Within SevenNet-0 (machine-learned potential), TaAlO₄ (Cmc2₁, No. 36) is found to have a heat of formation of -2.75 eV atom⁻¹.
Al₃N₂As (P3m1, No. 156) was studied in SevenNet-0 (machine-learned potential), where its heat of formation equals -0.83 eV atom⁻¹.
Within PET-OMat-S (machine-learned potential), RuTl3 (P42/mnm) is found to have a heat of formation of 0.23 eV atom⁻¹.
Within GGA-PBEsol, RhNb (P4/mmm, No. 123) is found to have a heat of formation of -0.43 eV atom⁻¹.
Within GGA-PBEsol, Nb₂CSi (Pmc2₁, No. 26) is found to have a heat of formation of -0.26 eV atom⁻¹.
Within rev-vdW-DF2, AlB₂N₃ (Fmm2, No. 42) is found to have a heat of formation of -1.15 eV atom⁻¹.
Pb₂SSe (P3m1, No. 156) was studied in GGA-PBE (remark: doubtful), where its heat of formation equals -0.47 eV atom⁻¹.
Within GGA-PBE, NiCo₂PAs₂ (Cmc2₁, No. 36) is found to have a heat of formation of -0.40 eV atom⁻¹.
NbZrPb₂O₆ (Pmm2, No. 25) was studied in GGA-PBE, where its heat of formation equals -2.24 eV atom⁻¹.
FeSnGe (Ima2, No. 46) (spins ferromagnetic) was studied in GGA-PBE, where its heat of formation equals 0.02 eV atom⁻¹.
InBNP (P3m1, No. 156) was studied in GGA-PBEsol, where its heat of formation equals -0.20 eV atom⁻¹.
Within PBE+D3(BJ), VHfSSe3 (Pm) is found to have a heat of formation of -1.03 eV atom⁻¹.
Within PBE+U, LTT NiPr₂O₄ is found to have a heat of formation of -2.98 eV atom⁻¹.
OsMnWZr (I-4m2, No. 119) was studied in GGA-PBE, where its heat of formation equals -0.07 eV atom⁻¹.
Nb₃TaN₄ (C2, No. 5) was studied in GGA-PBE (remark: doubtful: it includes the strain energy of another functional's geometry), where its heat of formation equals -1.12 eV atom⁻¹.
FeCo (Pm-3m, No. 221) was studied in DFT-LDA, where its heat of formation equals 0.02 eV atom⁻¹.
Within BLYP, Zn₃CuO₄ (P3m1, No. 156) (remark: doubtful: it includes the strain energy of another functional's geometry) is found to have a heat of formation of -1.42 eV atom⁻¹.
Within vdW-DF-cx, PtGe (P63mc) is found to have a heat of formation of -0.13 eV atom⁻¹. Experiment gives PtGe (Pnma) a formation enthalpy of -90.79 kJ/mol (direct synthesis calorimetry).
Zn₃Ni₁₀Si₃ (Amm2, No. 38) was studied in GGA-PBEsol, where its heat of formation equals -0.43 eV atom⁻¹.
Within GGA-PBE, kappa-CoW₄Hf₉ is found to have a heat of formation of -0.14 eV atom⁻¹.
Ga₃InS₄ (P3m1, No. 156) was studied in PET-OMat-S+D3(BJ) (machine-learned potential), where its heat of formation equals -0.67 eV atom⁻¹.
Hf₅C₂N₃ (R-3m, No. 166) was studied in GGA-PBE, where its heat of formation equals -1.51 eV atom⁻¹.
Within DFT-LDA, Al₂Sc₂YN₅ (Imm2, No. 44) is found to have a heat of formation of -1.74 eV atom⁻¹.
Within GGA-PBE, CuC₂N₂Te₂ (C2/m, No. 12) (remark: doubtful: it includes the strain energy of another functional's geometry) is found to have a heat of formation of 0.48 eV atom⁻¹.
WZrN (P3m1, No. 156) was studied in SevenNet-0 (machine-learned potential), where its heat of formation equals -0.65 eV atom⁻¹.
cubic Bi₂Pt was studied in LAK, where its heat of formation equals -0.18 eV atom⁻¹.
Within GGA-PBE, Ca4PNbS8 (C2/m) is found to have a heat of formation of -1.26 eV atom⁻¹.
Within MACE-MPA-0 (machine-learned potential), B₃AlN₂Sb₂ (P3m1, No. 156) is found to have a heat of formation of 0.17 eV atom⁻¹.
TiWCN (R3m, No. 160) was studied in SCAN (remark: doubtful: it includes the strain energy of another functional's geometry), where its heat of formation equals -0.74 eV atom⁻¹.
Nb5SiC6 (P31m) was studied in MACE-MPA-0 (machine-learned potential), where its heat of formation equals -0.21 eV atom⁻¹.
Within GGA-PBE, Cu₃Mo (P-6m2, No. 187) is found to have a heat of formation of 0.20 eV atom⁻¹.
Within GGA-PBE, Cu₂Co (I4/mmm, No. 139) is found to have a heat of formation of 0.12 eV atom⁻¹.